Calculated properties

compound; symmetry; theory; result; experiment
Na2SnTeO6; R-3; HSE06; volume 12 Å³ per atom; Na2SnTeO6 (P21/c): volume 11.35 Å³/atom (diffraction)
Ti4Mo4C3N; I4mm, #107; PBEsol; "density of states within about 0.4 eV of the Fermi level 0.382 states/eV per atom; shear modulus (Hill average) 136.4 GPa; Young's modulus (Hill average) 346.9 GPa; elastic constant C11 464.2 GPa; elastic constant C12 101.9 GPa; elastic constant C13 166.1 GPa"; -